DFT results

Measurements on TiH2 (Fm-3m) find a formation enthalpy of -0.4987 eV/atom (powder, experimental value quoted from a compilation).
Q: What does DFT-PBE give for cubic TiH2?
A: The formation energy from the elements is -0.5 eV/atom.

Q: What does PET-MAD-S 1.6 (machine-learned potential) give for Hf2Zr6C3N5 in C2?
A: The formation energy from the elements is -1.7 eV/atom.

Experiment gives ZrS2 (P-3m1) a formation enthalpy of -573 kJ/mol, or -1.98 eV/atom (powder, assessed value from the OECD NEA thermochemical review).
Q: What does DFT (LDA) give for the zirconium sulfide ZrS2 in No. 186 (remark: doubtful: it includes the strain energy of another functional's geometry)?
A: The formation energy from the elements is -1.7 eV/atom.

Task: estimate the LAK result for GeSiO4 in No. 31 (remark: doubtful: it includes the strain energy of another functional's geometry).
Answer: formation energy from the elements -2.3 eV/atom